First-principles data

r2SCAN+rVV10 gives SnSeS (F-43m) a mean atomic volume of 25 A^3/atom.
DFT-r2SCAN gives magnesium metaphosphate (C2/c) a mean atomic volume of 12 A^3/atom.
DFT-r2SCAN predicts that TaCu2LaBa2O9 (P4/mmm) has a mean atomic volume of 13 A^3/atom.
DFT-HSE06 predicts that Mn13Pb7Sr6O39 (P1) has a mean atomic volume of 11 A^3/atom.
DFT-r2SCAN predicts that Hg3Os4Zr3Hf3 (I4mm) has a mean atomic volume of 19 A^3/atom.
r2SCAN+rVV10 predicts that GeSbO7As (P21) has a mean atomic volume of 14 A^3/atom.
DFT-HSE06 predicts that nickel(II) stannate (Pna21) has a mean atomic volume of 11 A^3/atom.
r2SCAN+rVV10 gives Bi2CdS4 (Fd-3m) a mean atomic volume of 27 A^3/atom.
r2SCAN+rVV10 predicts that InRe3As5Te (Fmm2) has a mean atomic volume of 18 A^3/atom.
r2SCAN+rVV10 gives CdAg3Na8 (P422) a mean atomic volume of 27 A^3/atom.
DFT-r2SCAN predicts that Sc4Zr3MoN8 (R-3m) has a mean atomic volume of 11 A^3/atom.
HSEsol predicts that Hg4Mg11SiTe16 (I-42m) has a mean atomic volume of 33 A^3/atom.
DFT-PBEsol predicts that Ti4Pt2N3 (P-3m1) has a mean atomic volume of 11 A^3/atom.
HSEsol predicts that Cu3TaTe2Se2 (Cmm2) has a mean atomic volume of 24 A^3/atom.
Measurements on Sn (Fd-3m) find a volume of 34.19 Å³/atom (diffraction). r2SCAN+rVV10 predicts that alpha-elemental tin has a mean atomic volume of 35 A^3/atom.
r2SCANh predicts that Sn3Ca24TeO32 (Pm-3m) has a mean atomic volume of 14 A^3/atom.
DFT-r2SCAN predicts that Ta8ZrGd7O32 (C2) has a mean atomic volume of 12 A^3/atom.
r2SCAN+rVV10 predicts that PaYBa2O6 (Fm-3m) has a mean atomic volume of 17 A^3/atom.
DFT-HSE06 gives Dion–Jacobson rubidium lanthanum tantalate a mean atomic volume of 15 A^3/atom.
DFT-HSE06 gives NbZr2O2N3 (Cmcm) a mean atomic volume of 14 A^3/atom.
DFT-r2SCAN gives ReRh (Pnma) a mean atomic volume of 14 A^3/atom.
DFT-r2SCAN gives Th5Si4 (P6/mmm) a mean atomic volume of 25 A^3/atom.
DFT-r2SCAN gives Au2Os2Hf3 (I4/mmm) a mean atomic volume of 18 A^3/atom.
When Ca3Al2O6 (Pm-3m) is measured, the volume is 13.43 Å³/atom (diffraction). DFT-r2SCAN predicts that Ca3Al2O6 (I4/mmm) has a mean atomic volume of 11 A^3/atom.
r2SCAN0 gives MgLiSbO4 (I-4) a mean atomic volume of 11 A^3/atom.
r2SCAN+rVV10 predicts that MgCd2Zn2Se5 (I-4m2) has a mean atomic volume of 25 A^3/atom.
In experiments on B6O (R-3m), the volume is 7.34 Å³/atom (diffraction). DFT-r2SCAN gives beta-hexaboron monoxide a mean atomic volume of 7 A^3/atom.
DFT-r2SCAN gives InHf5Sb3 (P63/mcm) a mean atomic volume of 21 A^3/atom.
DFT-r2SCAN gives Pr4Sc3Ni3 (P63mc) a mean atomic volume of 24 A^3/atom.
r2SCANh gives Cu12Hg5Sn6BPSe18S5 (P1) a mean atomic volume of 23 A^3/atom.
r2SCAN+rVV10 gives NaCdIn3P6S18 (R3) a mean atomic volume of 23 A^3/atom.
DFT-HSE06 gives Y11W12SiO48 (P1) a mean atomic volume of 13 A^3/atom.